{"compound": "LuTaO4", "space_group": "I41/a", "method": "N12", "ε_∞ (isotropic average)": 4.488, "isotropically averaged refractive index n(λ → ∞)": 2.118, "n_e − n_o": -0.059, "observed": "LuTaO4 (M'-type fergusonite, P2/a, P2/c): electronic permittivity = 4.18 (ceramic, 300 K, infrared reflectivity fit)"}
{"compound": "CuInTe2", "space_group": "R3m", "method": "MS-B86bl", "remark": "doubtful: it includes the strain energy of another functional's geometry", "relative energy vs. the I-42d polymorph [meV/atom]": 46.98}